Calculated properties

1. AgCo8 [No. 139]: DFT-PBEsol volume 11.1 A^3/atom
2. ordered GaTe0.5Se0.5 [No. 187], P-6m2 order with 0% unlike pairs: r²SCAN+D3(BJ) volume 27.3 A^3/atom
3. 2H-tantalum disulfide [No. 194]: MS-PBEl (remark: doubtful: it includes the strain energy of another functional's geometry) ΔE_f -0.96 eV atom⁻¹ [expt.: formation enthalpy = -354 kJ/mol (powder, Kubaschewski's thermochemical tables)]
4. Au5Sn [R32]: DFT-HSE06 volume 18.4 A^3/atom [expt.: volume = 17.88 Å³/atom (diffraction)]
5. Li2SiTe3 [No. 157]: DFT-PBEsol density 4.214 g/cm^3, mean nearest-neighbour (NN) spacing 2.543 Å, lattice constant a 7.590 Å, c 6.709 Å, mean bond length between the Li site and its 4 nearest neighbours 2.844 Å
6. CoNiCu3 [Cm]: PET-OMat-S (machine-learned potential) G_H 65.52 GPa, VRH Young's modulus 173.0 GPa, Γ-point frequency of the computational cell's topmost phonon branch 282.2 cm-1, energy relative to the I4mm ordering -0.475 meV atom⁻¹, Hill-averaged Poisson ratio 0.320, polycrystalline longitudinal sound velocity 5.254 km/s
7. PbBi2S4 [No. 63]: PBE0 calculated lowest direct band-gap energy E_dir 2.234 eV, median optical transition energy 4.248 eV
8. Hf2MoAs6 [No. 21]: DFT-PBEsol volume 17.0 A^3/atom